Q: What does PBE0@PBE give for a 2D form of gold monobromide (both in-plane lattice constants changed by +1%)?
A: The electron affinity is 2.53 eV.

Task: estimate the GFN1-xTB (tight binding) result for Ga2Al6P7N [Cm, No. 8] (under +3% shear between [001] and [010]).
Answer: energy relative to the unstrained cell 1.785 meV/atom and shear stress 0.931 GPa

Task: estimate the PET-OMAD-S (machine-learned potential) result for HgCd2S2Se [P3m1, No. 156].
Answer: lowest optical phonon at the zone centre (negative if imaginary) 23.40 cm⁻¹

Q: What does PBEsol give for HfZnO3 [R3c, No. 161]?
A: The lattice constant a is 5.264 Å, the lattice constant c is 14.27 Å, the density is 8.492 g/cm³, the mean distance to the nearest neighbour is 2.003 Å, the shortest distance from Zn to its first shell of neighbours is 1.994 Å and the longest distance from Zn to its first shell of neighbours is 1.994 Å.

Task: estimate the revTPSS result for W3Sb7 [Im-3m, No. 229].
Answer: density of states within about 0.4 eV of the Fermi level 0.799 states/eV per atom

Q: What does PBEsol give for NaCl-type barium sulphide (under uniaxial strain of +2% in the [001] direction)?
A: The volume is 32.4 Å³ per atom.
Measurements on unstrained BaS (Fm-3m) find a volume of 32.58 Å³/atom (diffraction).

Task: estimate the PBE result for SnNiAs2 [R3m, No. 160] (uniaxial strain ∥ [11-20]: +2%, transverse dimensions constant).
Answer: mean distance to the nearest neighbour 2.421 Å, shortest distance from Ni to its first shell of neighbours 2.323 Å and longest distance from Ni to its first shell of neighbours 2.374 Å

Q: What does PBEsol give for MgSnPbBr6 [P312] (at 6 GPa)?
A: The lowest optical phonon at the zone centre (negative if imaginary) is -26.00 cm⁻¹, the mean electronic relative permittivity is 5.943 and the long-wavelength refractive index (mean over directions) is 2.438.

Q: What does PBE give for ordered In0.5Al0.5P [P-4m2, No. 115]?
A: The static dielectric constant is 12.2.

Task: estimate the PBEsol result for ordered GaP0.8Sb0.2 [I-4, No. 82].
Answer: theoretical band gap 1.26 eV

Q: What does PET-OMat-S (machine-learned potential) give for ordered Sc0.5Al0.5N [Pna21, No. 33]?
A: The formation energy is -1.56 eV per atom.

Task: estimate the WC result for a sheet of PbSeO3 (+1.5% biaxial strain in its plane).
Answer: hole mass (harmonic mean over directions) 2.343 m_e

Task: estimate the PBE+D3(BJ) result for WMo2ReS8 [Imm2] (+1.6% biaxial strain in the (010) plane).
Answer: lattice constant a 3.191 Å, lattice constant b 23.94 Å, lattice constant c 5.532 Å, density 6.432 g/cm³, mean distance to the nearest neighbour 2.402 Å and shortest distance from Mo to its first shell of neighbours 2.409 Å

Q: What does GFN1-xTB (tight binding) give for gamma-cuprous iodide [F-43m, No. 216] (remark: without LO-TO splitting)?
A: The highest zone-center phonon frequency is 176 cm⁻¹.
In experiments on it, the highest zone-centre phonon is 126 cm⁻¹ (300 K, inelastic neutron scattering).

Task: estimate the LAK result for a 2D form of ordered GaSe0.75S0.25 (remark: doubtful).
Answer: ionization potential 6.25 eV

Task: estimate the PBEsol result for CdTi2 [I4/mmm, No. 139] (at 1.5 GPa).
Answer: mean Fermi velocity 2.915 10⁵ m/s

Q: What does PET-OMAD-S (machine-learned potential) give for GeSi5C5Sn [R3] (-2% biaxial strain in the (0001) plane)?
A: The energy relative to the unstrained cell is 14.07 meV/atom and the mean in-plane stress, positive in tension is -9.375 GPa.

Task: estimate the PBE result for cubic monostrontium ruthenate [Pm-3m, No. 221].
Answer: volume 12.4 Å³ per atom
In the lab, SrRuO3 (Pnma) shows a volume of 12.08 Å³/atom (diffraction).

Q: What does rev-vdW-DF2 give for CuGe2Sn3O6 [P4mm, No. 99]?
A: The formation energy is -1.20 eV per atom.

Task: estimate the PBE result for Ag2Pd5Fe3 [C2/m, No. 12].
Answer: volume 15.0 Å³ per atom

Q: What does WC give for body-centered cubic platinum (remark: doubtful: it includes the strain energy of another functional's geometry)?
A: The energy relative to the fcc structure is 104.5 meV/atom.

Task: estimate the PBEsol result for CrW4 [R-3m, No. 166].
Answer: theoretical band gap 0.00 eV

Q: What does PBE+D2 give for rocksalt lithium chloride [Fm-3m, No. 225] (+1.6% (110) biaxial strain)?
A: The mean electronic relative permittivity is 2.986 and the long-wavelength refractive index (mean over directions) is 1.728.
In the lab, unstrained LiCl (Fm-3m) shows an electronic permittivity of 2.79. In the lab, unstrained LiCl (NaCl type, Fm-3m) shows a refractive index of 1.662 (at 589 nm, 291 K).

Task: estimate the r2SCAN result for CLYC (cesium lithium yttrium chloride) (under uniaxial strain of -1% in the [110] direction).
Answer: volume 28.7 Å³ per atom
When unstrained Cs2LiYCl6 (Fm-3m) is measured, the volume is 28.82 Å³/atom (diffraction).